Calculations on ordered Ba0.5Sr0.5Hf0.5Ti0.5O3 [Pmmm, No. 47] (+2% (100) biaxial strain, out-of-plane dimension fixed) with PET-OMAD-S (machine-learned potential) yield a strain energy of 12.68 meV per atom and a mean in-plane stress σ∥ (positive = tensile) of 7.377 GPa.
With optB88-vdW, we obtain for SnMo3Te8 [Pm] (remark: doubtful: it includes the strain energy of another functional's geometry) an enthalpy of formation of -0.09 eV atom⁻¹.
Calculations on BAlN2 [P-6m2, No. 187] with DFT-r2SCAN yield a conduction-band effective mass of 0.51 m_e.
With vdW-DF-C09, we obtain for Ni3Sn3Sb [Cm, No. 8] (ε_biax = +1.5% in the (100) plane) a density of states N(E) averaged over approximately EF ± 0.2 eV of 0.451 states/eV per atom, a strain energy of 4.216 meV per atom and a mean in-plane stress σ∥ (positive = tensile) of 2.496 GPa.
Calculations on Li2Cr3NbO8 [R-3m, No. 166] with revPBE (remark: not the ground state) yield a net magnetic moment μ of 0.64 μB per atom.
Calculations on Al3B3N5P [P3m1, No. 156] with rev-vdW-DF2 (remark: doubtful: the cell's symmetry or starting geometry may have kept it from a lower structure) yield a computed Eg of 1.13 eV.
With B3LYP, we obtain for KCdSb [P4/nmm, No. 129] (ε_biax = -1% in the (001) plane) a computed Eg of 0.00 eV.
Calculations on InFeO3 [P6_3/mmc, No. 194] with PET-OMat-S (machine-learned potential) yield a volume per atom of 12.3 Å³ per atom. Experimentally, it has a volume of 11.67 Å³/atom (296 K, diffraction).
With optB88-vdW, we obtain for Co4InGe3 [R3, No. 146] a net magnetic moment μ of 0.13 μB per atom.
With DFT-PBEsol, we obtain for In4GaAlP6 [P3m1, No. 156] a mh* (harmonic average over directions) of 0.211 m_e.
Calculations on AgSn [Pm-3m, No. 221] with r2SCAN+D3(BJ) (remark: doubtful: it includes the strain energy of another functional's geometry) yield a ΔE relative to P3m1 of 21.78 meV per atom.
With r2SCAN+rVV10, we obtain for ordered W0.25Mo0.75Te2 [Pm, No. 6] (+2% uniaxial deformation along [010], cell otherwise fixed) a density of states N(E) averaged over approximately EF ± 0.4 eV of 0.303 states/eV per atom.
With DFT-PBE, we obtain for ordered YSc1.5Al0.5N3 [C2/m, No. 12] a Voigt–Reuss–Hill shear modulus of 120.6 GPa and a VRH Young's modulus of 296.6 GPa.
With DFT-PBE, we obtain for CsH2SbO4 [P2_1, No. 4] (ε_biax = -0.75% in the (001) plane) (remark: doubtful) a mh* (harmonic average over directions) of 8.957 m_e.
Calculations on Pb3ZrTi2O9 [Pmm2, No. 25] (ε_biax = +1% in the (100) plane) with DFT-PBEsol (remark: doubtful) yield a conduction-band effective mass of 1.11 m_e.
Calculations on KTiPBr2 [P-6m2] with PET-MAD-S 1.6 (machine-learned potential) yield a volume per atom of 28.3 Å³ per atom.